We ran DFT-r2SCAN on Mn3Se4 in P-1, triclinic and found that its computed energy gap is 0.0 eV.

When Pb3HgBr6 in C2/m, monoclinic is calculated with DFT-HSE06, the computed energy gap is 2.3 eV.

When KLa2Cu2As3 in P6_3/mmc, hexagonal is calculated with DFT-r2SCAN, the computed energy gap is 0.1 eV.

We ran DFT-r2SCAN on BaCd2Sb2 in P-3m1, trigonal and found that its computed energy gap is 0.2 eV.

We ran DFT-r2SCAN on Y12Fe2Cu2Ag3 in Immm, orthorhombic and found that its computed energy gap is 0.0 eV.

When Rb2MgHfS4 in I-42m, tetragonal is calculated with DFT-HSE06, the computed energy gap is 4.0 eV.

We ran DFT-HSE06 on Li2TiGeO5 in Aem2, orthorhombic and found that its computed energy gap is 5.5 eV.

When WMoO6 in R3m is calculated with DFT-HSE06, the computed energy gap is 3.5 eV.

We ran DD-r2SCANH on AlPO4·H2O in P1, triclinic and found that its computed energy gap is 10.1 eV.

When CeThAsP in I4_1md, tetragonal is calculated with DFT-r2SCAN, the computed energy gap is 0.0 eV.

When RaPtI6 in P4_2/m, tetragonal is calculated with DFT-HSE06, the computed energy gap is 1.2 eV.

We ran DFT-HSE06 on Rb2HgO2 in I4/mmm, tetragonal and found that its computed energy gap is 3.5 eV.

When ordered Cs0.5Rb0.5Au in P4/mmm, tetragonal is calculated with r2SCAN+rVV10, the computed energy gap is 0.7 eV.

We ran DFT-r2SCAN on LuIrBe in Imm2, orthorhombic and found that its computed energy gap is 0.0 eV.

We ran DFT-HSE06 on Rb3PdH3 in P4/mbm, tetragonal and found that its computed energy gap is 2.5 eV.

We ran DFT-HSE06 on CuHS in P2_13, cubic and found that its computed energy gap is 3.2 eV.

When Na2CuAlAs2 in P-4m2, tetragonal is calculated with DD-r2SCANH with spin-orbit coupling, the computed energy gap is 1.1 eV.

We ran DFT-r2SCAN on ScMoGe in I4/mmm and found that its computed energy gap is 0.0 eV.

We ran DFT-r2SCAN on LaCr12B6 in C2/m, monoclinic and found that its computed energy gap is 0.0 eV.

When BaB2C2 in P4/mbm, tetragonal is calculated with DFT-r2SCAN, the computed energy gap is 0.0 eV.

When CsSnBr3 in P-1 is calculated with DFT-HSE06, the computed energy gap is 1.8 eV.

When MnRhO3 in R-3 is calculated with r2SCAN+rVV10, the computed energy gap is 0.0 eV.

We ran DFT-PBE on CuAlSeS in Pnma, orthorhombic and found that its computed energy gap is 1.6 eV.

When RaSrHf2O6 in P4/mmm is calculated with DFT-HSE06, the computed energy gap is 5.2 eV.

When CaO in Pm-3m, cubic is calculated with DFT-r2SCAN, the computed energy gap is 3.3 eV. When CaO (Fm-3m) is measured, the band gap is 7.03 eV.

We ran r2SCAN0 on orthorhombic BaF2 and found that its computed energy gap is 10.3 eV. Experimentally, BaF2 (Fm-3m) has a band gap of 10.6 eV (probably a direct gap, at 298 K, by two-photon absorption).

When TmAgSn2Te4 in Cmmm, orthorhombic is calculated with HSEsol (remark: 4f levels left out), the computed energy gap is 0.4 eV.

When NbFeAs in P-62m, hexagonal is calculated with DFT-PBE, the computed energy gap is 0.0 eV.

We ran DFT-PBEsol on UIrSi in Pnma, orthorhombic and found that its computed energy gap is 0.0 eV.

When K2TlSbTe4 in I-42m, tetragonal is calculated with r2SCAN+rVV10, the computed energy gap is 0.4 eV.

When BaHfSiO5 in C2/c, monoclinic is calculated with DFT-HSE06, the computed energy gap is 6.0 eV.

When KBeSb in P-6m2, hexagonal is calculated with DFT-r2SCAN, the computed energy gap is 1.0 eV.